First-principles data

Crystal	Space group	System	Theory	Cell volume per atom [Å³/atom]	experiment
OsPAs	Pmn21	at 2 GPa	MACE-MPA-0 (machine-learned potential)	15.8	-
scandium aluminate	R3c, No. 161	+1.2% uniaxial strain along [11-20]	PBE	10.1	unstrained ScAlO3 (Pnma): volume = 9.30 Å³/atom (293 K, diffraction)